First-principles data

When the (0001) surface of alpha-quartz SiO2 in P3221 (10.9 Å film) is calculated with PBE0@PBE, the theoretical band gap E_g is 6.45 eV. In the lab, bulk SiO2 (quartz, P3121) shows a band gap of 9.0 eV (approximate).
When the (11-20) surface of lithium niobium bismuth oxide (Li2NbBiO6) in R-3 (5.3 Å film) is calculated with PBE0@PBE, the theoretical band gap E_g is 3.20 eV.
When a 2D slab of tantalum molybdenum sulfide (TaMoS4) in C2/m (2 layers) is calculated with PBE, the theoretical band gap E_g is 0.00 eV.
When the (11-20) surface of yttrium aluminum oxide (YAlO3) in R-3c (10.6 Å film) is calculated with r2SCAN, the theoretical band gap E_g is 4.76 eV.
We ran LDA on rock-salt InTe and found that its theoretical band gap E_g is 0.00 eV. In experiments on InTe (I4/mcm), the band gap is 0.22 eV (polycrystal, optical absorption).
When C5 Si4 Ti1 in Imm2 is calculated with mBJ, the theoretical band gap E_g is 2.08 eV.
We ran HSE06@PBE on the (11-20) surface of hexagonal ZnSe (4.0 Å film) and found that its theoretical band gap E_g is 3.75 eV. In the lab, bulk ZnSe (wurtzite, P63mc) shows a band gap of 2.8 eV (0 K, direct).
We ran PBE on the (1 0 0) surface of intermetallic CsRb in P4/mmm (7.0 Å film) and found that its theoretical band gap E_g is 0.00 eV.
When Bi1 S1 Sb1 Te2 in Cm is calculated with HSE06+D3(BJ), the theoretical band gap E_g is 0.53 eV.
We ran LDA on the (0 0 1) surface of calcium carbide (CaC2) in Cmcm (7.1 Å film) and found that its theoretical band gap E_g is 0.00 eV.
When scandium gallium nitride (ScGa3N4) in Pm-3m is calculated with PBE (remark: doubtful: so small a gap may close between the k-points), the theoretical band gap E_g is 0.04 eV.
We ran r2SCAN on Ge1 S4 Sn1 in I41/a and found that its theoretical band gap E_g is 1.42 eV.
When the (0 0 1) surface of cubic ScN (11.3 Å film) is calculated with LDA, the theoretical band gap E_g is 0.00 eV. In experiments on bulk ScN (Fm-3m), the band gap is 0.9 eV.
We ran HSE06 on hafnium zirconium titanium oxide (HfZrTi2O8) in Pm and found that its theoretical band gap E_g is 4.49 eV.
When the (1 0 0) surface of Al5 As3 P2 in I-4m2 (5.9 Å film) is calculated with HSE06, the theoretical band gap E_g is 0.88 eV.
When TiO2-II in Pbcn is calculated with PBE0, the theoretical band gap E_g is 4.97 eV. When TiO2 (Pbcn) is measured, the band gap is 3.18 eV (powder, nanostructure, valence-loss EELS and UV-VIS diffuse reflectance).
We ran GW (G0W0@PBE) on CdMgZn2O4 in Amm2 and found that its theoretical band gap E_g is 1.67 eV.
When rock-salt CeS is calculated with revPBE, the theoretical band gap E_g is 0.00 eV. As measured, it has a band gap of 0 eV (cubic, metallic, no gap).
When the (1 1 0) surface of gallium phosphide (GaP) (11.7 Å film) is calculated with r2SCAN+rVV10, the theoretical band gap E_g is 1.37 eV. In experiments on bulk GaP (F-43m), the band gap is 2.26 eV (300 K).
We ran r2SCAN on KScNb2O6 in P4/mmm and found that its theoretical band gap E_g is 0.00 eV.
When a sheet of Sb2Ge3O9 in P63/m (2 layers) is calculated with HSE06@PBE, the theoretical band gap E_g is 4.78 eV.
We ran r2SCAN+D3(BJ)-ATM on tin platinum selenide (SnPtSe4) in C2/m and found that its theoretical band gap E_g is 0.56 eV.
We ran HSE06 on the (001) surface of HfTiO4 in P2/c (7.7 Å film) and found that its theoretical band gap E_g is 3.79 eV. When HfTiO4 (orthorhombic, Pbcn) is measured, the optical gap is 3.42 eV (nanostructure, nanocrystalline sputtered film, allowed indirect transition, optical transmission).
When the (111) surface of α-Sn in Fd-3m (3.8 Å film, hydrogen-capped) is calculated with r2SCAN+rVV10, the theoretical band gap E_g is 0.86 eV. In experiments on bulk Sn (α, Fd-3m), the band gap is 0.0 eV (0 K).